First-principles data

formula, space group, system, theory, result, lab value
Zr2CoPtSi2, C2/m, -, PBEsol, frequency of the lowest Γ-point optical mode (negative values denote imaginary frequencies) 116.7 cm^-1, -
Heusler TiCo2Sn, "Fm-3m, no. 225", +3% (110) biaxial strain, MACE-MPA-0 (machine-learned potential), strain energy 19.30 meV/atom; mean biaxial stress (tension positive) 6.958 GPa, -
atokite (Pd3Sn), -, -, TM, average volume per atom 15.8 A^3/atom, volume 15.61 Å³/atom (diffraction)
tetragonal Mo3Mn2, "P4/mmm, no. 123", -, PBEsol, magnetization M 0.31 μ_B/atom, -
monoclinic HfSn2PtS8, "P2/m, no. 10", -, M08-SO, calculated Eg^dir 3.772 eV, -
trigonal HgCd2S2Se, "P3m1, no. 156", -, LDA, average volume per atom 25.1 A^3/atom, -
orthorhombic TiAg6Al, "Pmm2, no. 25", -, PET-OMat-S (machine-learned potential), average volume per atom 17.2 A^3/atom, -
beta-PbO, Pbcm, -, LDA, median optical excitation energy 4.663 eV, -